formula	symmetry	system	theory	remark	result	lab value
ZrSSe	R3m, No. 160	-	r2SCAN+D3(BJ)	doubtful	lattice constant c 18.98 Å	-
K₃NaCu₄Mo₄N₈	I-4m2, No. 119	at 6 GPa	GGA-PBE	-	lattice constant c 11.82 Å; density 4.855 g/cm³; mean distance to the nearest neighbour 2.129 Å; shortest distance from N to its first shell of neighbours 1.963 Å; change in volume -7.818 %	-
wurtzite InSb	P63mc	-0.8% uniaxial strain along [1-100]	GGA-PBE	-	lattice constant c 7.679 Å; density 5.464 g/cm³; mean distance to the nearest neighbour 2.852 Å; shortest distance from Sb to its first shell of neighbours 2.852 Å; longest distance from Sb to its first shell of neighbours 2.868 Å; mean transverse strain 0.219 %	InSb (P63mc): a = 4.571, c = 7.522 Å (nanostructure, X-ray diffraction); unstrained InSb (cubic -43m, F-43m): density 5770 kg/m³
GeSi₅C₆	P31m, No. 157	-0.5% biaxial strain in the (10-10) plane	GGA-PBE	-	lattice constant c 5.103 Å; density 3.676 g/cm³; mean distance to the nearest neighbour 1.898 Å; shortest distance from Si to its first shell of neighbours 1.878 Å; longest distance from Si to its first shell of neighbours 1.908 Å; strain normal to the (10-10) plane 0.166 %	-
SrAl₄	I4/mmm, No. 139	-0.8% biaxial strain in the (100) plane	GGA-PBEsol	-	lattice constant c 11.11 Å; density 3.002 g/cm³; mean distance to the nearest neighbour 2.768 Å; shortest distance from Sr to its first shell of neighbours 3.376 Å; longest distance from Sr to its first shell of neighbours 3.570 Å; strain normal to the (100) plane 0.862 %	unstrained SrAl4 (tetragonal, I4/mmm): c = 11.1 Å; unstrained SrAl4 (I4/mmm): density 2.948 g/cm³ (X-ray density)
KInClBr	P4mm	-1% biaxial strain in the (100) plane	GGA-PBEsol	-	lattice constant c 7.616 Å; density 4.064 g/cm³; mean distance to the nearest neighbour 3.237 Å; shortest distance from In to its first shell of neighbours 3.299 Å; longest distance from In to its first shell of neighbours 3.970 Å; strain normal to the (100) plane 0.636 %	-
CaHfO2F2	R3m	-1.6% uniaxial strain along [11-20]	DFT-LDA	-	lattice constant c 18.14 Å; density 6.912 g/cm³; mean distance to the nearest neighbour 2.118 Å; shortest distance from O to its first shell of neighbours 1.951 Å; longest distance from O to its first shell of neighbours 2.655 Å; mean transverse strain 0.557 %	-
corundum vanadium sesquioxide	-	-2% biaxial strain in the (10-10) plane	GGA-PBEsol	-	lattice constant c 13.96 Å; density 5.390 g/cm³; mean distance to the nearest neighbour 1.929 Å; shortest distance from V to its first shell of neighbours 1.928 Å; longest distance from V to its first shell of neighbours 2.012 Å; strain normal to the (10-10) plane 2.322 %	unstrained V2O3 (R-3c): a = 4.954, c = 13.989 Å (295 K, powder XRD); unstrained V2O3 (corundum, R-3c): density 4.87 g/cm³ (given as specific gravity)
Nb₄VN₅	I4/mmm, No. 139	+2% biaxial strain in the (100) plane	GGA-PBEsol	-	lattice constant c 22.22 Å; density 7.872 g/cm³; mean distance to the nearest neighbour 2.139 Å; shortest distance from Nb to its first shell of neighbours 2.170 Å; longest distance from Nb to its first shell of neighbours 2.330 Å; strain normal to the (100) plane -1.806 %	-
CoNiSi₄	R-3m, No. 166	+2% uniaxial strain along [11-20]	GGA-PBEsol	-	lattice constant c 36.95 Å; density 4.982 g/cm³; mean distance to the nearest neighbour 2.280 Å; shortest distance from Si to its first shell of neighbours 2.245 Å; longest distance from Si to its first shell of neighbours 2.695 Å; mean transverse strain -0.540 %	-
33R-silicon carbide	-	-2% uniaxial strain along [1-100]	DFT-LDA	-	lattice constant c 82.90 Å; density 3.304 g/cm³; mean distance to the nearest neighbour 1.859 Å; shortest distance from Si to its first shell of neighbours 1.858 Å; longest distance from Si to its first shell of neighbours 1.884 Å; mean transverse strain 0.321 %	unstrained SiC (33R, R3m): a = 3.073, c = 82.96 Å; unstrained SiC (phase not stated): density 3.22 g/cm³ (298 K)
TiTaC2	P4/mmm	+2% uniaxial strain along [100]	GGA-PBEsol	-	lattice constant c 4.360 Å; density 9.903 g/cm³; mean distance to the nearest neighbour 2.180 Å; shortest distance from Ta to its first shell of neighbours 2.180 Å; longest distance from Ta to its first shell of neighbours 2.205 Å; mean transverse strain -0.440 %	-
Au₂ZnGeS₄	I-42m, No. 121	at 3 GPa	GGA-PBEsol	doubtful	lattice constant c 11.54 Å	-
SnSiC₂	P-4m2, No. 115	-1% biaxial strain in the (100) plane	GGA-PBEsol	-	lattice constant c 4.671 Å; density 5.592 g/cm³; mean distance to the nearest neighbour 1.969 Å; shortest distance from Si to its first shell of neighbours 1.911 Å; longest distance from Si to its first shell of neighbours 1.924 Å; strain normal to the (100) plane 0.444 %	-
Ge3Si2	R3m	+1.5% biaxial strain in the (100) plane	GGA-PBEsol	-	lattice constant c 49.05 Å; density 4.090 g/cm³; mean distance to the nearest neighbour 2.420 Å; shortest distance from Si to its first shell of neighbours 2.396 Å; longest distance from Si to its first shell of neighbours 2.442 Å; strain normal to the (100) plane -0.646 %	-
litharge-type tin monoxide	-	-	rVV10	doubtful	lattice constant c 4.946 Å	a = 3.8, c = 4.84 Å (tetragonal)